First-principles data

formula  symmetry  case  functional  result  lab value
CuPt-ordered InGaP2  R3m, No. 160  biaxially strained by +1% in the (10-10) plane  TASK  calculated minimum direct band gap 1.617 eV  unstrained Ga0.5In0.5P (CuPt-ordered, R3m): band gap 1.85 eV (298 K, ordered alloy, smallest gap observed)
TlCu3O2  P2  -  HISS  calculated minimum direct band gap 1.242 eV  -
LiCuAl2Te4  I-4, No. 82  -  GW (G0W0 from r2SCAN)  calculated minimum direct band gap 2.601 eV  -
Sr2Sb2O2S3  C2/m  -  DD-RSH-CAM  calculated minimum direct band gap 1.842 eV  Sr2Sb2O2S3 (P21/c): band gap 2.44 eV (powder, diffuse reflectance)
Cs2K2Mg4Bi3Sb  I4mm, No. 107  -  HSE06 hybrid DFT  calculated minimum direct band gap 1.117 eV  -
GaAlB2P4  Amm2, No. 38  -  HSE06 hybrid DFT  calculated minimum direct band gap 1.519 eV  -
CsNbO3  P4mm  -  evGW0@PBEsol  calculated minimum direct band gap 3.927 eV  -
Ge2Nb2O7  C2/m  -  evGW0@r2SCAN  calculated minimum direct band gap 3.008 eV  -
CsKSe  R-3m  -  DFT-LDA  calculated minimum direct band gap 2.178 eV  -
Ag3NbS2Te2  C2, No. 5  -  HSE06 hybrid DFT  calculated minimum direct band gap 1.192 eV; orientationally averaged effective hole mass (harmonic average) 0.722 m_e  -
Li2RaGeSe4  I-42m, No. 121  -  HSE06 hybrid DFT  calculated minimum direct band gap 2.412 eV  -
ZnSnO3  Amm2, No. 38  -  r2SCAN meta-GGA  calculated minimum direct band gap 0.898 eV  ZnSnO3 (R-3): band gap 3.7 eV (powder, optical absorption)